Calculated properties

InBiPF, 2D form by DFT (PBE) → theoretical lowest direct band-gap energy E$_{dir}$ 0.987 eV
Sr2TiSnO6 [P4/mmm] by HSEsol → theoretical lowest direct band-gap energy E$_{dir}$ 3.736 eV
monoclinic Ta$_{3}$VO$_{10}$ [Pm], at 6 GPa by hybrid DFT (HSE06) → theoretical lowest direct band-gap energy E$_{dir}$ 2.857 eV
rhombohedral ordered Ge$_{0.25}$Si$_{0.75}$ [R3m] by DFT (r2SCAN) → theoretical lowest direct band-gap energy E$_{dir}$ 1.495 eV
hexagonal WSSe [P-6m2] by DFT (PBE) → theoretical lowest direct band-gap energy E$_{dir}$ 0.945 eV [experimental value: WSSe (alloy, P63/mmc): optical gap = 1.77 eV (1 layer, micro-photoluminescence peak)]
monoclinic ordered Sn$_{0.5}$Ge$_{0.5}$O [Cm] by HSE06@PBE → theoretical lowest direct band-gap energy E$_{dir}$ 2.680 eV
tetragonal zirconium oxide sulfide, +1% biaxial strain in the (001) plane by GW (G₀W₀@PBE) → theoretical lowest direct band-gap energy E$_{dir}$ 1.879 eV
orthorhombic BaZrSn$_{2}$O$_{7}$ [Imma], on the lattice of BaZrGe2O7 by HSE06@PBE → theoretical lowest direct band-gap energy E$_{dir}$ 4.793 eV
rhombohedral lead zirconate titanate 50/50 [R3m], +1.6% biaxial strain in the (0001) plane by hybrid DFT (HSE06) → theoretical lowest direct band-gap energy E$_{dir}$ 4.177 eV
orthorhombic ordered Sc$_{0.75}$In$_{0.25}$N [Pmmm], +1.5% shear strain between [100] and [010] by DFT (r2SCAN) → theoretical lowest direct band-gap energy E$_{dir}$ 1.091 eV
zincblende magnesium telluride by DFT (PBE) → theoretical lowest direct band-gap energy E$_{dir}$ 2.355 eV [experimental value: band gap = 3.4 eV (zincblende, direct, low temperature)]
rhombohedral Ge$_{3}$Hf$_{3}$N$_{8}$ [R3] by HSE06@PBE → theoretical lowest direct band-gap energy E$_{dir}$ 2.486 eV
orthorhombic iron diboride [Pnma], -1% biaxial strain in the (010) plane by hybrid DFT (HSE06) → theoretical lowest direct band-gap energy E$_{dir}$ 1.384 eV
wurtzite-derived zinc silicon nitride by PBE0@PBE → theoretical lowest direct band-gap energy E$_{dir}$ 5.908 eV
trigonal Mg$_{5}$ZnO$_{6}$ [P31m] by DFT (r2SCAN) → theoretical lowest direct band-gap energy E$_{dir}$ 3.675 eV
HgS [P63mc] by hybrid DFT (HSE06) → theoretical lowest direct band-gap energy E$_{dir}$ 0.405 eV [experimental value: HgS (red HgS, P3121): band gap = 2.1 eV]